Calculated properties

1. Cr6AlSi2B6 [Cmmm, No. 65]: PBEsol bulk elastic modulus 273 GPa
2. Li2CaO [P4/nmm, No. 129], (1 1 0) face: r2SCAN workfunction 2.40 eV
3. α-strontium metatantalate: HSE06 theoretical band gap 4.86 eV [experiment: band gap = 4.4 eV (orthorhombic)]
4. NaSbTe2 [R-3m]: HSE06 theoretical direct band gap 1.45 eV, bandgap calculated with spin–orbit coupling (SOC) 0.97 eV [experiment: NaSbTe2 (alloy, Fm-3m): band gap = 0.47 eV]